Computed values

Compound; Symmetry; Case; observed; Functional; Remark; Result
Nd₂S₂Te; I4/mmm, tetragonal; -; -; HSE06; -; total magnetic moment per atom 1.20 μB per atom
CuCN; P6mm, hexagonal; -; CuCN (phase not stated): formation enthalpy = 96.2 kJ/mol (298 K); RPA@r²SCAN; -; ΔHf 0.34 eV atom⁻¹
Sn₈PdNi; C222, orthorhombic; -; -; LDA; doubtful: it includes the strain energy of another functional's geometry; ΔHf -0.16 eV atom⁻¹
FeGeOS; P4/nmm, tetragonal; -; -; LDA; -; "N(E) within ~0.2 eV of EF 0.688 states/eV per atom; electron spin polarization in an energy window around EF -46.82 %; largest local spin magnetic moment μ_spin 3.033 μ_B"
MgGeZnSe₃; P3m1, trigonal; -; -; r²SCAN; doubtful: the gap is so narrow that the bands may be inverted; harmonic average of the effective mass of holes over crystal directions 0.529 m₀
HgPb₃SSe₃; Pm, monoclinic; on the lattice of Cd3HgSSe3; -; r²SCAN; -; median photon energy hν for optical transitions 3.345 eV
LiNbIrIn; F-43m; -; -; PBEsol+DMFT; -; "maximum PM-phase persistent d-shell moment 0.000 μ_B; max. instantaneous d moment 1.731 μ_B"
BiMnKCl₆; P312, trigonal; spins ferromagnetic; -; BEEF-vdW; doubtful: it includes the strain energy of another functional's geometry; ΔHf -1.44 eV atom⁻¹
Sc₂O₃; R3̄c, rhombohedral; -; Sc2O3 (Ia-3): volume = 11.80 Å³/atom (diffraction); PBEsol; -; volume per atom 11.6 Å³ per atom
InSb₅Te₉; P3m1, trigonal; -; -; BEEF-vdW; -; volume per atom 34.7 Å³ per atom
MnS2; P42/mnm; -; MnS2 (pyrite, Pa-3): ordered moment = 5 μB (for Mn); HSE06; doubtful: this method may have relaxed the cell to another structure than the given one; "N(E) within ~0.2 eV of EF 0.273 states/eV per atom; largest local spin magnetic moment μ_spin 3.658 μ_B"
V₂NbSb; Ama2, orthorhombic; -; -; r²SCAN; -; ΔHf -0.26 eV atom⁻¹
Al₃Pd₂Hf₃; P6̄2m, hexagonal; -1% uniaxial strain along [1-100]; -; r²SCAN; -; volume per atom 18.2 Å³ per atom
Nb₂Ta₆Ti; P3̄m1, trigonal; -; -; PBEsol; -; volume per atom 17.5 Å³ per atom
C2P2O6Te2; C2/c; at 6 GPa; -; HISS+SOC; -; effective mass of electrons 1.35 m₀
Al₂Au₃PdCa₂; P3m1, trigonal; -; -; MACE-MPA-0 (machine-learned potential); -; K0 48 GPa
Cd2SnGeAs4; I-42m; +4.5% shear strain between [110] and [001]; -; LDA; -; N(E) within ~0.2 eV of EF 0.124 states/eV per atom
Ga₅InPd₄; Cm, monoclinic; -; -; rMS-RPBEl; -; volume per atom 16.9 Å³ per atom
Ca8Te3SeCl8; C2/m; -; -; r²SCAN; -; mean bond length between the Cl site and its 4 nearest neighbours 2.796 Å
HgBa₅; C2/m, monoclinic; -; -; r²SCAN; -; ΔHf -0.18 eV atom⁻¹
GeSiO₄; I4₁md, tetragonal; +3% biaxial strain in the (001) plane; -; rigid-ion Morse (force field); -; "total energy per atom referenced to zero strain 19.74 meV/atom; mean in-plane stress σ∥ (positive = tensile) 10.90 GPa"
TiZr15; Pm-3m; -; -; PBEsol; -; volume per atom 21.5 Å³ per atom
In2SbAs; P-4m2; -0.5% uniaxial strain along [110]; -; r²SCAN; -; "a 4.488 Å; lattice parameter c 12.63 Å; crystallographic density Dx 5.566 g cm⁻³; average distance from each atom to its closest neighbor 2.728 Å; shortest Sb–neighbor distance in the first coordination shell 2.809 Å; longest center-to-vertex distance in the Sb coordination polyhedron 2.811 Å"
LaPd3B; Pm-3m; -; volume = 15.13 Å³/atom (diffraction); HISS; -; volume per atom 16.9 Å³ per atom
Ba2CoCuN; P4/mmm; -; -; PET-OMat-S (machine-learned potential); -; lowest optical phonon frequency at Γ (imaginary shown as negative) 44.20 cm-1
As₂SnTeSe₄; P1, triclinic; -; -; PET-OMAD-S+D3(BJ) (machine-learned potential); -; ΔHf -0.03 eV atom⁻¹
Au₅MnSb; P4/mmm, tetragonal; -; -; MACE-MPA-0 (machine-learned potential); without LO-TO splitting; top zone-centre optical mode 148 cm-1
CdK₂Cs₂AsP; R3̄m, rhombohedral; R-3m order with 0% unlike pairs; -; MS1; doubtful: it includes the strain energy of another functional's geometry; relative energy vs. R3m ordering -0.073 meV/atom
Lu₂CaO₄; Fd3̄m, cubic; -; -; HSE06; -; theoretical smallest valence-to-conduction band gap at the same k-point 5.500 eV
ZnIn2SnO6; R3; -; -; r²SCAN; -; "harmonic average of the effective mass of holes over crystal directions 2.027 m₀; median photon energy hν for optical transitions 8.721 eV"
SiO₂; Ia3̄d, cubic; +1.5% biaxial strain in the (111) plane; unstrained SiO2 (P3221): volume = 12.55 Å³/atom (diffraction); PET-OMAD-S (machine-learned potential); -; volume per atom 17.7 Å³ per atom
phenanthrene (C₁₄H₁₀); -; at 2 GPa; C14H10 (P21) at ambient pressure: volume = 10.09 Å³/atom (diffraction); HSE06+D3; -; volume per atom 8.6 Å³ per atom